Simulation summary

Al3 C5 Zr3 [P6₃/mmc, No. 194] | PET-OMAD-S (machine-learned potential) | energy of formation -0.60 eV/atom
rock salt AgCl, initial structure: rock salt | PBE | energy of formation -0.50 eV/atom; vs experimental value: formation enthalpy -127 kJ/mol (298.15 K)
B1 N1 [F-43m, No. 216] | r²SCAN+rVV10 (remark: doubtful: it includes the strain energy of another functional's geometry) | energy of formation -1.43 eV/atom; vs experimental value: formation enthalpy -266.9 kJ/mol, or -1.383 eV/atom (powder, 298.15 K, fluorine bomb calorimetry)
antifluorite Rh₂P | r²SCAN | energy of formation -0.83 eV/atom